Computed values

PET-OMat-S (machine-learned potential) run on PrVO₂S (#123) (remark: without LO-TO splitting) finished: top optical phonon = 491 cm-1
MACE-MPA-0 (machine-learned potential) run on In₄P₂AsSb (#115), at 6 gigapascals (remark: without LO-TO splitting) finished: top optical phonon = 333 cm-1
GGA-PBE run on Tl₂CdTiTe₄ (#121) (remark: without LO-TO splitting) finished: top optical phonon = 265 cm-1
GGA-PBEsol run on K2PtCl4 (P4/mmm) (remark: without LO-TO splitting) finished: top optical phonon = 335 cm-1; vs measured: highest zone-centre phonon 333 cm⁻¹ (powder, Raman)
PET-OMat-S (machine-learned potential) run on Li6MnO4 (P63mc) (remark: without LO-TO splitting) finished: top optical phonon = 726 cm-1
MACE-MPA-0 (machine-learned potential) run on TaTiCo₆ (#187) (remark: without LO-TO splitting) finished: top optical phonon = 250 cm-1
GFN1-xTB (tight binding) run on ordered Si₀.₅Ge₀.₅ (#156), at 1 gigapascals (remark: without LO-TO splitting) finished: top optical phonon = 440 cm-1; vs measured: Si0.5Ge0.5 (diamond-type random alloy, Fd-3m): highest zone-centre phonon 490 cm⁻¹ (film, 300 K, Raman scattering)
DFT-LDA run on ordered Ge₀.₂₅Si₀.₇₅ (#156), ε_biax = -1% in the (10-10) plane (remark: without LO-TO splitting) finished: top optical phonon = 509 cm-1; vs measured: Ge0.25Si0.75 (diamond-type random alloy, Fd-3m): highest zone-centre phonon 502 cm⁻¹ (film, 300 K, Raman scattering)
SevenNet-l3i5 (machine-learned potential) run on Sn₂SeO₃ (#166) (remark: without LO-TO splitting) finished: top optical phonon = 530 cm-1
MACE-MPA-0 (machine-learned potential) run on La₂Ba₂CuO₆ (#139) (remark: without LO-TO splitting) finished: top optical phonon = 610 cm-1
PET-MAD-S 1.6 (machine-learned potential) run on LaYPt4Sn4 (P4mm) (remark: without LO-TO splitting) finished: top optical phonon = 216 cm-1
SevenNet-0 (machine-learned potential) run on HfZrNb₂O₈ (#115) (remark: without LO-TO splitting) finished: top optical phonon = 545 cm-1
GFN1-xTB (tight binding) run on HfV₃N₄ (#166) (remark: doubtful: it relaxed to a cell whose proportions differ from the given one's by over 8%; without LO-TO splitting) finished: top optical phonon = 477 cm-1
PET-OMat-S (machine-learned potential) run on Pt7Si4 (Imm2) (remark: without LO-TO splitting) finished: top optical phonon = 392 cm-1
PBE+D3(BJ) run on Pb4C3Ge (P-4m2) (remark: without LO-TO splitting) finished: top optical phonon = 487 cm-1
PBE+D3 run on BiTeCl, two-dimensional structure, uniaxial strain ε_xx = -0.8%, x ∥ shortest lattice vector (remark: without LO-TO splitting) finished: top optical phonon = 190 cm-1
GGA-PBE run on CuPt-ordered Ga2PAs (R3m) (remark: without LO-TO splitting) finished: top optical phonon = 338 cm-1
PBE+D3 run on AuSbSSe (R3m) (remark: without LO-TO splitting) finished: top optical phonon = 379 cm-1
EAM (force field) run on D022 Pd3Ta (I4/mmm) (remark: without LO-TO splitting) finished: top optical phonon = 188 cm-1
DFT-LDA run on ordered In₀.₅Al₀.₅N (#156), ε_biax = -2% in the (0001) plane (remark: without LO-TO splitting) finished: top optical phonon = 741 cm-1
GGA-PBEsol run on Pb2ZrTiO6 (P4mm) (remark: without LO-TO splitting) finished: top optical phonon = 764 cm-1
PET-MAD-S 1.6+D3(BJ) (machine-learned potential) run on GaAlAsSb (#160), ε_biax = -2% in the (0001) plane (remark: without LO-TO splitting) finished: top optical phonon = 347 cm-1
DFT-LDA run on cubic perovskite CsCaF₃ (remark: without LO-TO splitting) finished: top optical phonon = 408 cm-1
DFT-LDA run on hexagonal WN (#187), uniaxial strain ∥ [1-100]: +2.4% (remark: without LO-TO splitting) finished: top optical phonon = 490 cm-1